Calculated properties

Formula; Symmetry; Case; observed; Functional; Remark; Result
MnP-type NiSi; Pnma; (001) surface, 5.5 Å film; -; DFT-PBEsol; -; surface energy 2.09 J m⁻²
Ge2Sb2Te5; Cm; -; -; DFT-r2SCAN; -; average volume per atom 31.8 A^3/atom
Co2 Cs4 F12 Li1 Na1; No. 160; -; -; DFT-PBEsol; -; net magnetic moment μ 0.40 Bohr magnetons per atom
In3 N1 P2; No. 156; (11-20) face, t_film = 3.9 Å; -; DFT (LDA); doubtful: it includes the strain energy of another functional's geometry; surface energy 0.56 J m⁻²
Cd2ZnSeTe2; Imm2; (010) surface, 10.9 Å film; -; DFT-PBEsol; -; EA 4.01 eV
InGaPSb; R3m; (11-20) surface, 8.4 Å film; -; DFT-PBEsol; -; surface energy 0.32 J m⁻²
MnP-type PdGe; No. 62; -; -; DFT-PBE; -; density of states within about 0.4 eV of the Fermi energy 0.267 states/eV per atom
Ba1 Bi1 Sr1; No. 44; (100) face, t_film = 10.3 Å; -; DFT-PBEsol; -; surface energy 0.40 J m⁻²
Pt1 Te1; No. 166; 2D slab, 2-layer-thick film; bulk Pt1 Te1 (R-3m): band gap = 0 eV (a metal, no gap); rev-vdW-DF2; -; calculated energy gap 0.00 eV
Cd2 F6 Hg1; No. 164; -; -; DFT-HSE06; -; "calculated max. energy gap near E_F 3.928 eV; calculated highest occupied to lowest unoccupied eigenvalue gap 3.928 eV"
As1 Ga3 Sb2; No. 156; Ge dopant on a Ga site (next to 4 Sb), 1 out of 12; -; DFT-PBE; -; "lattice parameter a 4.307 angstrom; c-axis lattice parameter 10.56 angstrom; average bond length at the dopant site (4 nearest neighbors) 2.712 angstrom; change in cell volume per atom 1.111 %"
ordered Sn0.5Ge0.5Te; No. 8; (010) face, t_film = 8.5 Å; -; revPBE; doubtful: it includes the strain energy of another functional's geometry; surface energy 0.06 J m⁻²